Computed values

compound & symmetry & case & method & remark & ω$_{max}$(Γ) [cm⁻¹] & observed \\
\hline
NaCaHgSb & F$\bar{4}$3m & - & DFT (PBEsol) & without LO-TO splitting & 166 & - \\
Rh2ZnAl & Fm-3m & +2% uniaxial strain along [001] & DFT (PBEsol) & without LO-TO splitting & 302 & - \\
YPd5Te & P4/mmm & - & PET-OMat-S (machine-learned potential) & without LO-TO splitting & 184 & - \\
CdGeAsSb & Cc & +2% (100) biaxial strain & DFT-LDA & without LO-TO splitting & 241 & - \\
Y$_{6}$BiO$_{12}$ & R$\bar{3}$ & -1.5% (11$\bar{2}$0) biaxial strain & MACE-MPA-0 (machine-learned potential) & without LO-TO splitting & 618 & - \\
ordered Ga$_{0.4}$Al$_{0.6}$As & Cm & -1.6% uniaxial strain parallel to [100] & SevenNet-0 (machine-learned potential) & without LO-TO splitting & 322 & - \\
Li2ThPbSe4 & P2/m & - & PET-MAD-S 1.6 (machine-learned potential) & without LO-TO splitting & 255 & - \\
Mg$_{2}$CuGaS$_{4}$ & I$\bar{4}$2m & - & PET-OMAD-S (machine-learned potential) & without LO-TO splitting & 371 & - \\
TiCuZnAl & Pmmm & - & PET-OMat-S (machine-learned potential) & without LO-TO splitting & 346 & - \\
Rb$_{2}$KAu$_{3}$Bi$_{2}$ & R$\bar{3}$m & under 3 GPa & HSE12s & without LO-TO splitting & 168 & - \\
RbKHgP & P6$_{3}$mc & - & DFT (PBEsol) & without LO-TO splitting & 135 & - \\
SrMg$_{2}$H$_{6}$ & P4/mmm & under 16 GPa & N12 & without LO-TO splitting & 2405 & - \\
ZrMoS$_{4}$ & Cm & - & GFN1-xTB (tight binding) & doubtful: it relaxed to a cell whose proportions differ from the given one's by over 8%; without LO-TO splitting & 343 & - \\
CaAgLaGa & F$\bar{4}$3m & - & DFT (PBEsol) & without LO-TO splitting & 171 & - \\
Fr2AsIBr4 & I4mm, No. 107 & - & DFT (PBEsol) & without LO-TO splitting & 226 & - \\
TaNbAu & P4/nmm & - & DFT (PBEsol) & without LO-TO splitting & 248 & - \\
ordered Al$_{0.5}$In$_{0.5}$N & P$\bar{4}$m2 & +1% uniaxial strain parallel to [100] & r2SCAN+D3(BJ) & without LO-TO splitting & 648 & - \\
BaCuBiSe3 & P21/m & - & DFT (PBEsol) & without LO-TO splitting & 183 & - \\
Mg$_{2}$PtAg & P4/mmm & - & HSE06 hybrid DFT & without LO-TO splitting & 281 & - \\
TaFeAuAl & F-43m & - & DFT (PBEsol) & not the ground state; without LO-TO splitting & 252 & - \\
Au$_{3}$Pd$_{2}$ & Immm & - & HSE06 hybrid DFT & without LO-TO splitting & 171 & - \\
MnNb$_{2}$O$_{6}$ (manganese niobate) & C2/m & - & DFT (PBEsol) & without LO-TO splitting & 808 & - \\
Ni$_{3}$In & P6$_{3}$/mmc & (11$\bar{2}$0) plane strained biaxially by +4.5%, remaining dimensions unchanged & r2SCAN meta-GGA & without LO-TO splitting & 230 & - \\
Zr4N3 & I4/mmm & - & PET-MAD-S 1.6 (machine-learned potential) & without LO-TO splitting & 539 & - \\
full-Heusler FeCo$_{2}$Ga & - & - & CHGNet 0.3.0 (machine-learned potential) & without LO-TO splitting & 153 & - \\
Ti$_{2}$MoNi & P4/mmm & - & SevenNet-0 (machine-learned potential) & without LO-TO splitting & 245 & - \\
TaCo$_{3}$S$_{4}$ & P$\bar{4}$3m & lattice fixed to that of VCo$_{3}$S$_{4}$ & r2SCAN meta-GGA & without LO-TO splitting & 432 & - \\
Zr$_{2}$InN & R$\bar{3}$m & - & HSE06 hybrid DFT & without LO-TO splitting & 528 & - \\
Ba2LaTaO6 & R-3 & +2.4% biaxial strain in the (10-10) plane & DFT (PBEsol) & without LO-TO splitting & 756 & - \\
SiC (silicon carbide) & P3m1 & (11$\bar{2}$0) plane strained biaxially by +3%, remaining dimensions unchanged & PET-OMAD-S (machine-learned potential) & without LO-TO splitting & 843 & unstrained SiC (3C (zinc blende), F-43m): highest zone-centre phonon 797.5 cm⁻¹ (292 K, FTIR reflectance) \\
Ge$_{3}$STe$_{2}$ & Cm & - & DFT (PBEsol) & without LO-TO splitting & 223 & - \\
Al$_{2}$SSe$_{2}$ & I4$_{1}$md & - & DFT (PBEsol) & without LO-TO splitting & 496 & - \\